Simulation summary

Calculations on wurtzite AlSb (P63mc) with SevenNet-0 (machine-learned potential) yield an average volume per atom of 30.2 Å³ per atom. Measurements on AlSb (F-43m) find a volume of 28.86 Å³/atom (diffraction).
With r2SCAN meta-GGA, we obtain for In2GaAlP4 (Cm) an a of 13.30 Å, a lattice parameter b of 4.010 Å, a unit-cell parameter c of 6.975 Å, a density of 4.079 g/cm³, a mean NN distance of 2.412 Å and an angle β between the conventional lattice vectors a and c of 99.89 deg.
With DFT-LDA, we obtain for Ba₂OTe (#166) a reciprocal of the direction-averaged inverse hole effective mass of 0.466 m₀.
With PBE+D3(BJ), we obtain for ordered WS₀.₅Se₁.₅ (#164) (P = 1.5 GPa) a ΔV/V_0 of -2.556 %.
Calculations on D022 Ga₃Nb with DFT (PBE) (remark: without LO-TO splitting) yield a highest-frequency Γ mode without LO–TO splitting of 237 1/cm.
Calculations on Ge2ScGaTe5 (R3m) with rev-vdW-DF2 yield a density of 5.875 g/cm³, a mean NN distance of 2.827 Å, an a of 4.096 Å and an average of the 6 shortest interatomic distances from the Sc site of 2.925 Å.
With PET-OMat-S+D3(BJ) (machine-learned potential), we obtain for zinc-blende ZnTe (biaxially strained by +2% in the (111) plane, cell otherwise fixed) a strain energy of 7.758 meV atom⁻¹ and a ⟨σ_∥⟩ (tension positive) of 2.133 GPa.
With PBE+D3(BJ), we obtain for Na₂O₄PbSn (#187) (remark: doubtful: it includes the strain energy of another functional's geometry) an enthalpy of formation of -1.41 eV/atom.